Simulation summary

Calculations on trigonal SnSi5 [P3m1] with DFT (PBE) yield a cell parameter a of 4.001 Å, a lattice constant c of 9.852 Å, a D_calc of 3.151 g/cm^3, an average nearest-neighbor distance ⟨d_NN⟩ of 2.401 Å and a mean bond length at the Sn site for 4-fold coordination of 2.550 Å. With DFT (PBE), we obtain for Ge4S3Se5 [C2] a cell parameter a of 11.24 Å, a b-axis length of 5.926 Å, a lattice constant c of 11.11 Å, a D_calc of 3.874 g/cm^3, an average nearest-neighbor distance ⟨d_NN⟩ of 2.320 Å and a ∠(a, c) of the conventional cell of 115.1 degrees. Calculations on Ge substituting for Al (site 2 of 2) in Al2Ga3As5 [Cm] (1 in 6) with DFT (PBE) yield a cell parameter a of 7.102 Å, a b-axis length of 4.099 Å, a lattice constant c of 16.73 Å, a mean distance between the dopant and its 4 nearest neighbours of 2.544 Å and a volumetric strain based on volume per atom of 1.285 %. Calculations on trigonal Sc2GaN3 [P-3m1] with DFT (PBEsol) yield a cell parameter a of 3.128 Å and a lattice constant c of 7.502 Å. With r2SCAN meta-GGA, we obtain for Cd substituting for Ga in InGa3Sb4 [P-43m] (1 in 12) a cell parameter a of 6.259 Å, a mean distance between the dopant and its 4 nearest neighbours of 2.783 Å and a volumetric strain based on volume per atom of 0.846 %. Calculations on chlorine on the oxygen site (ClO) (site 1 of 8) in monoclinic ordered Zr0.25Ti0.75O2 [Cm] (1 out of 24) with DFT (PBEsol) yield a cell parameter a of 10.48 Å, a b-axis length of 3.980 Å, a lattice constant c of 7.667 Å, a mean distance between the dopant and its 3 nearest neighbours of 2.440 Å and a volumetric strain based on volume per atom of 2.740 %. With r2SCAN meta-GGA, we obtain for magnesium on the strontium site (MgSr) in calcite-type SrCO3 (1 out of 8) a cell parameter a of 5.099 Å, a lattice constant c of 18.07 Å, a mean distance between the dopant and its 6 nearest neighbours of 2.157 Å and a volumetric strain based on volume per atom of -6.238 %. Calculations on trigonal Cu2Al3 [P-3m1] with DFT (PBE) yield a cell parameter a of 4.136 Å, a lattice constant c of 5.037 Å, a D_calc of 4.628 g/cm^3, an average nearest-neighbor distance ⟨d_NN⟩ of 2.475 Å and a minimum interatomic distance of 2.463 Å. Experiment gives Cu2Al3 (P-3m1) a = 4.106, c = 5.094 Å (powder). With DFT (PBEsol), we obtain for monoclinic CoCrSi2 [P21] a cell parameter a of 4.512 Å, a b-axis length of 4.404 Å, a lattice constant c of 4.519 Å, a D_calc of 6.180 g/cm^3, an average nearest-neighbor distance ⟨d_NN⟩ of 2.286 Å and a ∠(a, c) of the conventional cell of 90.29 degrees. With DFT (PBE), we obtain for orthorhombic AgInOSe [I212121] a cell parameter a of 5.389 Å, a b-axis length of 6.137 Å and a lattice constant c of 10.51 Å. Calculations on germanium on the arsenic site (GeAs) (site 2 of 3) in trigonal Al8P2As3Sb3 [P3m1] (doped with 11.1% germanium) with DFT (PBE) yield a cell parameter a of 4.119 Å, a lattice constant c of 27.41 Å, a mean distance between the dopant and its 4 nearest neighbours of 2.461 Å and a volumetric strain based on volume per atom of -0.152 %. With DFT-LDA, we obtain for trigonal ordered W0.5Mo0.5N [P3m1] a cell parameter a of 2.897 Å, a lattice constant c of 6.249 Å, a D_calc of 11.26 g/cm^3, an average nearest-neighbor distance ⟨d_NN⟩ of 1.966 Å and a minimum interatomic distance of 1.958 Å. With r2SCAN meta-GGA, we obtain for bismuth on the tellurium site (BiTe) (next to 2 Mo and 1 W) in a sheet of ordered W0.5Mo0.5Te2 (1 out of 24) a cell parameter a of 3.559 Å, a b-axis length of 6.166 Å, a z_max − z_min of the atomic positions of 3.817 Å, a mean distance between the dopant and its 3 nearest neighbours of 2.865 Å and a ΔA_atom/A_atom of -0.158 %. Calculations on trigonal Sc5GaN6 [P-3m1] with r2SCAN meta-GGA yield a cell parameter a of 3.159 Å and a lattice constant c of 15.33 Å. With PBE+D3(BJ), we obtain for monoclinic PdPtCl4 [Pc] a cell parameter a of 5.058 Å, a b-axis length of 8.692 Å, a lattice constant c of 6.250 Å, a D_calc of 5.381 g/cm^3, an average nearest-neighbor distance ⟨d_NN⟩ of 2.311 Å and a ∠(a, c) of the conventional cell of 95.31 degrees. Calculations on cadmium on the zinc site (CdZn) in orthorhombic MgZnSiO4 [I212121] (1 out of 4) with DFT (PBEsol) yield a cell parameter a of 6.532 Å, a b-axis length of 6.945 Å, a lattice constant c of 7.184 Å, a mean distance between the dopant and its 4 nearest neighbours of 2.166 Å and a volumetric strain based on volume per atom of 2.687 %.